First-principles data

hexagonal MoSiC2 (P63mc), (11-20) facet, 7.7 Å film by PBEsol -> E_vac − EF 4.68 eV
orthorhombic Ti3VO8 (Cmmm) by LDA -> highest spin magnetic moment among all atomic sites 0.888 μ_B
trigonal Mg2H2O3 (P-3m1), 2D form, 1 layer by PBE0@PBE -> electron affinity χ 0.59 eV
rhombohedral InSc2GaO6 (R3) by PBE (remark: doubtful: it includes the strain energy of another functional's geometry) -> heat of formation -2.55 eV per atom
monoclinic GeSi2N4 (P21/m), (0 1 0) facet, 5.9 Å film by HSE06@PBE -> theoretical electronic band gap 2.96 eV
trigonal ZrSeTe (P3m1) by LDA -> heat of formation -1.17 eV per atom
wurtzite zinc(II) selenide (P63mc) by HSE06@PBE -> theoretical Eg (direct) 2.430 eV; vs measured: band gap = 2.83 eV (wurtzite, 300 K, direct)
sodium yttrium fluoride, (11-20)-oriented film, about 8 Å thick ({110} on the underlying cubic axes), with Tl for the outermost Y by LDA -> electron affinity χ 4.64 eV
monoclinic Ba2LaSbO6 (C2/m) by PBE+D3(BJ) -> GH 32.02 GPa, Young's modulus (Voigt–Reuss–Hill average) 88.00 GPa, isotropic Poisson ratio (VRH) 0.374, polycrystalline longitudinal sound velocity 5.009 km s⁻¹, transverse acoustic velocity vT in polycrystalline form 2.245 km s⁻¹
monoclinic PtCu5 (C2/m), (0 1 0) facet, 11.8 Å film by EAM (force field) -> surface energy per unit area 1.94 J/m^2
zinc-blende iron mononitride (F-43m), (1 1 0) facet, 6.0 Å film by r2SCAN (remark: doubtful) -> electron affinity χ 5.09 eV
trigonal molybdenum phosphide (P3m1), under +1.2% of biaxial strain in the (0001) plane by PBEsol -> length of lattice vector a 3.248 Å, lattice parameter c 3.149 Å
GeSiO4 (P21212), (010) surface, 7.0 Å film by PBEsol -> theoretical Eg (direct) 2.698 eV
tetragonal yttrium tetraboride (P4/mbm), (1 0 0) facet, 14.0 Å film by PBE+D2 -> E_vac − EF 3.76 eV; vs measured: YB4 (phase not stated): work function = 3.45 eV (1890 K, effective work function, approximate, thermionic emission)
monoclinic PdNiSi2 (P21/m), (0 0 1) facet, 11.8 Å film by r2SCAN -> electronic density of states near the Fermi level (within about 0.2 eV) 0.383 states/eV per atom
orthorhombic HfTiSi4 (F222) by SevenNet-l3i5 (machine-learned potential) (remark: without LO-TO splitting) -> maximum zone-center phonon frequency (no LO-TO splitting) 390 cm-1
β-tin(IV) nitride (P63/m), (0001) facet, 5.2 Å film by r2SCAN -> ionization energy 5.82 eV; vs measured: Sn3N4 (Fd-3m): ionisation energy = 5.9 eV (film)
half-Heusler ScAuSn, (1 1 0) facet, 6.9 Å film by LDA -> E_vac − EF 4.54 eV
monoclinic molybdenum sulfide selenide (C2/m) by PBE+D3(BJ) -> length of lattice vector a 25.50 Å, b lattice parameter 3.212 Å, lattice parameter c 5.551 Å
Nb2Mn, (0001)-oriented film, about 11 Å thick ({111} on the underlying cubic axes), with Ta for the outermost Nb by PBE -> E_vac − EF 3.56 eV
Bi4Sb2Te9, 2D form by LDA -> electron affinity χ 4.77 eV
CuPt-type InAlP2, (11-20) facet, 8.0 Å film by LDA -> ionization energy 5.71 eV
Si3C (R3m), (11-20) surface, 13.2 Å film by PBEsol -> average nearest-neighbor distance 1.996 Å, extent of the slab's atomic coordinates along the surface normal 13.15 Å, min. internuclear distance 1.813 Å
orthorhombic SnGeSeTe (Pmc21), 2D form, 3 layers by LDA (remark: doubtful) -> electron affinity χ 3.99 eV